Calculated properties

Crystal; Symmetry; Case; Functional; Remark; Result; observed
CaPbSr; Pnma; Ga-on-Pb substitution, 1 in 8; r²SCAN+rVV10; -; "cell spin magnetic moment 0.964 μ_B; largest local magnetic moment (spin contribution) 0.269 μ_B"; -
Mo₆Nb₅Ti; Immm; neutral vacant Mo site (next to 7 Nb and 1 Ti), 24-atom cell; DFT-r2SCAN; -; D(E) averaged from about 0.4 eV below to about 0.4 eV above EF 0.931 states/eV per atom; -
NiRh₂Sn; Fm-3m; (110) slab, 8.6 Å film; DFT-r2SCAN; -; calculated bandgap energy 0.00 eV; -
ordered Ga₀.₅Al₀.₅P₀.₇₅As₀.₂₅; C2; neutral P antisite on the As site, 32-atom cell, from the pure elements; PET-OMat-S (machine-learned potential); -; formation energy -0.24 eV; -
O₂Ti; Pnma; (001) slab, 9.0 Å film; DFT-r2SCAN; -; valence band maximum below the vacuum level 6.89 eV; O2Ti (P42/mnm): ionisation energy 7.36 eV (single crystal, (001) face, photoelectron spectroscopy)
Nb₂Pd₉Y; I4/mmm; neutral vacant Pd site (site 3 of 4), 24-atom cell, from the pure elements; DFT-HSE06; doubtful: it includes the strain energy of another functional's geometry; formation energy 2.13 eV; -
Co₇Ga₃; C2/m; (010) slab, 8.1 Å film; DFT-r2SCAN; -; magnetic moment per atom 1.12 μ_B/atom; -
AsHSr; R3m; neutral vacant H site, 48-atom cell; DFT-r2SCAN; doubtful; "cell spin magnetic moment 0.500 μ_B; largest local magnetic moment (spin contribution) 0.272 μ_B"; -
Cd₅MgSTe₅; P3m1; Bi-on-S substitution, 1 in 4; DFT-r2SCAN; -; "unit cell dimension a 4.573 Å; length of lattice vector c 22.33 Å; mean dopant-site bond length (CN = 4) 2.914 Å; ΔV/V (per-atom volumes) 1.663 %"; -
ordered LaZn₂Sn₀.₅Ge₁.₅; P-4m2; -; r²SCAN+SOC; -; D(E) averaged from about 0.4 eV below to about 0.4 eV above EF 0.372 states/eV per atom; -
Cu₂GeInLa; P4/nmm; -; DFT-PBEsol; -; mean atomic volume 19.0 Å3/atom; -
ZrGa2-type Al₂Ti; -; As-on-Al substitution (site 3 of 3), 1 in 24; DFT-PBEsol; -; D(E) averaged from about 0.4 eV below to about 0.4 eV above EF 0.484 states/eV per atom; -